Computed values

P (phosphorus) in P4_2/mnm, No. 136 by rev-vdW-DF2 => mean atomic volume 18.0 Å3/atom [observed: P (Cmce): volume = 19.03 Å³/atom (293 K, diffraction)]
Ba2Mg4PbSn3 in P-4m2 by r2SCAN meta-GGA => mean atomic volume 29.5 Å3/atom
MoSn2S5Se in P3m1 by rev-vdW-DF2 => mean atomic volume 21.6 Å3/atom
Sn4C2TeSe in P-6m2, No. 187, at a pressure of 3 GPa by DFT (PBEsol) => mean atomic volume 19.2 Å3/atom
Cr2TaNbC4 in R-3m, R-3m order with 40% unlike pairs by r2SCAN meta-GGA => mean atomic volume 10.2 Å3/atom
VNb2Mn3 in I4/mmm, No. 139 by r2SCAN meta-GGA => mean atomic volume 13.4 Å3/atom
Pt2Al3 in P-3m1, No. 164, -1.2% strain applied along the [0001] axis by DFT (PBEsol) => mean atomic volume 15.8 Å3/atom
ZrMn2Zn3 in P4/mmm, No. 123 by r2SCAN meta-GGA => mean atomic volume 15.6 Å3/atom